r²SCAN+rVV10 run on RbMo₃Te₃ [P6₃/m, no. 176] finished: ε_1 at 633 nm = 14, imaginary relative permittivity (2nk) at 633 nm = 7.1
r2SCAN run on Eu2Zn2As3 [C2/m] finished: volume = 22.8 Å^3/atom; vs expt.: volume = 23.24 Å³/atom (173 K, diffraction)
r²SCAN+rVV10 run on FeTaSe₄ [Pmn2₁, no. 31] finished: volume dependence of the magnetic moment, ∂ln m/∂ln V = 0.54, B = 32.8 GPa
r2SCAN run on Y₆GaAl₅ [Cmmm, no. 65] finished: density of states at the Fermi level = 0.33 per eV per atom